First-principles data

| formula | symmetry | system | functional | remark | mean electron effective mass [m_e] | expt. |
|---|---|---|---|---|---|---|
| ZrSi$_3$O$_8$ | P-4m2, #115 | - | DFT (r2SCAN) | - | 0.71 | - |
| Cu2O | Pn-3m | +4.5% shear strain between [001] and [110] | PBE+D3(BJ) | - | 0.99 | unstrained Cu2O (cuprite, Pn-3m): electron mass = 0.99 m_e |
| K$_3$P (potassium phosphide) | P6$_3$/mmc, #194 | shear strain of +5.4% between the [1-100] and [0001] directions | DFT (LDA) | - | 0.14 | - |
| InGa$_2$P$_3$ | Cmc2$_1$, #36 | [100] axis strained by +2%, remaining dimensions unchanged | DFT-PBE | - | 0.08 | - |
| Si$_2$GeN$_4$ | P2$_1$/m, #11 | [010] axis strained by +2%, remaining dimensions unchanged | DFT-PBEsol | - | 0.41 | - |
| InGa$_5$Te$_6$ | - | two-dimensional structure | DFT (LDA) | - | 0.29 | - |
| Sc$_2$InGa$_2$N$_5$ | R3m, #160 | - | LAK | - | 0.54 | - |
| Cu$_2$InAlO$_4$ | P2/m, #10 | - | DFT-PBEsol | - | 0.55 | - |
| Hf$_4$S$_7$Se | P3m1, #156 | (0001) in-plane biaxial strain of -1.5% | PBE+D3(BJ) | - | 0.44 | - |
| MgHgS2 | R3m | - | DFT (LDA) | - | 0.10 | - |
| Cu3TeS3Cl | R3m | - | DFT-PBE | - | 0.37 | - |
| SnPI | Cm, #8 | shear strain of +3.38% between the [010] and [001] directions | DFT (LDA) | doubtful: the k-points may have missed a band edge, or a crossing of bands | 0.24 | - |
| Sb4Se3Te3 | - | sheet, +4.5% biaxial strain in its plane | PBE+D3(BJ) | - | 0.10 | - |
| SrPbTi$_2$O$_6$ | P4/mmm, #123 | using the SrPbSn$_2$O$_6$ cell parameters | DFT-PBEsol | doubtful | 0.69 | - |
| Cd$_6$ZnS$_7$ | I-4m2, #119 | (110) in-plane biaxial strain of -1% | DFT (LDA) | - | 0.12 | - |
| MgZnIn$_4$O$_8$ | F-43m, #216 | under biaxial strain of -3% in the (001) plane, other dimensions fixed | DFT-PBE | - | 0.22 | - |